{"compound": "tetragonal TlInTe2", "space_group": "I4/mcm, no. 140", "system": "structure from r2SCAN with the rVV10 vdW correction", "method": "PBEsol-1/2", "theoretical smallest valence-to-conduction band separation at the same k-point [eV]": 1.61}
{"compound": "PbSiO3", "space_group": "P2/c", "method": "LDA", "average volume per atom [Å³/atom]": 14.2, "lab value": "volume 14.93 Å³/atom (diffraction)"}
{"compound": "Ag2 Lu1", "space_group": "I4/mmm, no. 139", "method": "HSE06+D3", "E_f [eV/atom]": -0.33}
{"compound": "Zr2SnC MAX phase", "method": "vdW-DF-cx", "polycrystalline shear modulus G [GPa]": 87.1, "E (polycrystalline average) [GPa]": 217, "ν (polycrystalline)": 0.243, "elastic stiffness c11 [GPa]": 241, "elastic stiffness c12 [GPa]": 70.1, "elastic stiffness c13 [GPa]": 99.2, "lab value": "Young's modulus 178 GPa (211 MAX phase)"}